First-principles data

We ran MACE-MPA-0 (machine-learned potential) on hexagonal Ni3N and found that its atomic volume is 9.6 Å3/atom. We ran r²SCAN on TaNbP2 in Imm2 and found that its atomic volume is 15.8 Å3/atom. When Zr2Sn3Se10 in C2/m is calculated with r2SCAN+D3(BJ), the atomic volume is 26.2 Å3/atom. When cubic InN is calculated with PBEsol+D3, the atomic volume is 15.7 Å3/atom. Experiment gives InN (P63mc) a volume of 15.39 Å³/atom (diffraction). We ran PET-MAD-S 1.6 (machine-learned potential) on ZnGa2S4 in I-42m and found that its atomic volume is 20.8 Å3/atom. We ran PBEsol on CsK3Ag4Ti2Te8 in Amm2 and found that its atomic volume is 32.3 Å3/atom. We ran PBEsol on SiSn in Cm and found that its atomic volume is 26.7 Å3/atom. When CuAlTe2 in I-42d is calculated with PET-OMat-S+D3(BJ) (machine-learned potential), the atomic volume is 26.8 Å3/atom. We ran PBE on Hg2ZnTe3 in Imm2 and found that its atomic volume is 34.2 Å3/atom. When cubic CsCdBr3 is calculated with LDA, the atomic volume is 32.0 Å3/atom. Measurements on it find a volume of 30.28 Å³/atom (diffraction). When La4Zr3O12 in R-3 is calculated with MACE-MPA-0 (machine-learned potential), the atomic volume is 14.1 Å3/atom. We ran SevenNet-l3i5 (machine-learned potential) on TaNbMoCo9 in R3m and found that its atomic volume is 11.9 Å3/atom. When TaTe4 in P4/mcc is calculated with r²SCAN, the atomic volume is 30.3 Å3/atom. As measured, TaTe4 (P4cc) has a volume of 28.89 Å³/atom (diffraction). We ran PBE on matlockite-type BaFCl in P4/nmm and found that its atomic volume is 24.2 Å3/atom. Experimentally, BaFCl (P4/nmm) has a volume of 23.25 Å³/atom (diffraction). We ran MACE-MPA-0 (machine-learned potential) on MoP4 in C2/c and found that its atomic volume is 16.0 Å3/atom. When Ti3Ta2NbC6 in C2/m is calculated with PET-OMat-S (machine-learned potential), the atomic volume is 10.8 Å3/atom. We ran PBE on ScCuTe2 in P3m1 and found that its atomic volume is 26.4 Å3/atom. We ran PBE+D3(BJ) on SbScSe2Te in R3m and found that its atomic volume is 26.2 Å3/atom. When CsScBr2Cl in P4/mmm is calculated with PBE, the atomic volume is 31.2 Å3/atom. We ran PET-OMat-S+D3(BJ) (machine-learned potential) on K3BiS4 in Cmc21 and found that its atomic volume is 28.5 Å3/atom. We ran PET-OMat-S (machine-learned potential) on antiperovskite Gd3AlC and found that its atomic volume is 24.0 Å3/atom. We ran SevenNet-0 (machine-learned potential) on LaAg2 in Imma and found that its atomic volume is 24.9 Å3/atom. We ran LDA on Li2Zn2AsP in P-4m2 and found that its atomic volume is 15.6 Å3/atom. When Na3SbS4 in I-43m is calculated with PBE, the atomic volume is 23.9 Å3/atom. When Na3SbS4 (P-421c) is measured, the volume is 23.39 Å³/atom (diffraction).